Simulation summary

Within GGA-PBE, a sheet of WTe2 is found to have a lattice constant a of 3.567 Å and a height between the outermost atoms of 3.638 Å.
In experiments on bulk CuC2N2S2 (triclinic chain structure, P-1), the band gap is 1.3 eV (powder, diffuse reflectance). Within GGA-PBEsol, a sheet of CuC2N2S2 [P-1] (1 layer) (remark: not the ground state; doubtful: the run may have ended in a false, metastable or unconverged electronic or spin state) is found to have a theoretical band gap of 0.00 eV.
A 2D sheet of Hf2Sn2Se3STe4 was studied in PET-OMat-S (machine-learned potential), where its energy of mixing from HfSnSe2Te2 and HfSnS2Te2 as such sheets equals -0.951 meV/atom.
An In substitutional on Cd (In_Cd) in CdAl2SO3 [R-3m, No. 166] (substitution level 1/4) was studied in GGA-PBEsol, where its substitution energy equals 0.20 eV.
Within PBEsol+U, TiSnO4 [P21/c] (remark: doubtful: it includes the strain energy of another functional's geometry) is found to have an energy of mixing from SnO2 and TiO2 in the Pa-3 structure of 5.266 meV/atom.
Measurements on CuI (F-43m) find a C11 of 45.1 GPa (sphalerite) and a C12 of 30.7 GPa (sphalerite). gamma-copper iodide [F-43m, No. 216] was studied in WC, where its elastic constant C11 equals 62.94 GPa and its elastic constant C12 equals 48.07 GPa.
Within GGA-PBE, In2GaAl3P2N4 [P1] is found to have a mean electron effective mass of 0.16 electron masses.
hafnium titanium silicide (HfTi7Si8) [Pm, No. 6] was studied in GGA-PBE, where its density of states within about 0.4 eV of the Fermi level equals 0.412 states/eV per atom.
Ti2MoCo2Si3 [Cmcm] was studied in GGA-PBE, where its volume equals 13.4 Å³ per atom.
Within GGA-PBEsol, the (100) face of Sr2GaTaO6 (strontium gallium tantalate) [I4/m, No. 87] (11.1 Å thick film) is found to have an ionization potential of 5.94 eV.
A neutral vacant N site (Va_N) (site 2 of 4) in yttrium scandium nitride (YSc2N3) [P2/m, No. 10] (24-atom host supercell, chemical potentials taken from the elemental phases) was studied in PET-MAD-S 1.6 (machine-learned potential), where its formation energy equals 4.15 eV.
A P substitutional on S (P_S) (next to 2 Zr) in CaZrS3 (calcium zirconium sulfide) [Pnma, No. 62] (substitution level 1/24) was studied in GGA-PBEsol (remark: doubtful: the moment doesn't fit the electron count, so bands are partly filled on this k-mesh), where its net spin moment of the cell equals 0.778 μB and its largest spin moment on one atom equals 0.235 μB.
Within HSE06@PBE, a slab cut parallel to the (0001) plane of Y2O3 (yttria) (≈10-Å-thick layer) is found to have an electron affinity of 0.99 eV.
HfSn3O8 [Pmmm] was studied in HSEsol, where its theoretical widest gap near the Fermi level equals 3.252 eV and its theoretical gap between filled and empty levels equals 3.252 eV.
Within SevenNet-0 (machine-learned potential), Hf6SnSiO16 [C2/m, No. 12] is found to have a bulk modulus of 205 GPa.
Within GGA-PBE, the (11-20) face of MgZrO3 (magnesium zirconate) [R3c, No. 161] (10.7 Å thick film) is found to have a mean distance to the nearest neighbour of 2.017 Å, a distance between the film's outermost nuclei of 9.936 Å and a shortest distance between two atoms of 1.892 Å.